First-principles data

## Cs11TlBi4O12 in R3, #146
HSE06 results
calculated Eg: 3.59 eV

## beta-Ag2Te in P2_1/c, #14
r²SCANh results
calculated Eg: 0.16 eV
experiment: band gap 0.06 eV (bulk)

## PbGaF7 in P2_1/c, #14
HSE06 results
calculated Eg: 3.55 eV

## Ge2Se3S in P4_2/nmc, #137
HSE06 results
calculated Eg: 1.53 eV

## Mg2ZrO4 in C2/m, #12
an optimally tuned hybrid with spin-orbit coupling results
calculated Eg: 6.92 eV

## příbramite (CuSbSe2)
HSE06 results
calculated Eg: 0.66 eV
experiment: band gap 1.04 eV (powder, diffuse reflectance)

## Cu2BeSiTe4 in Pc, #7
HSE06 results
calculated Eg: 1.30 eV

## ThCr2Si2-type SrCo2Si2 in I4/mmm, #139
PBEsol results
calculated Eg: 0.00 eV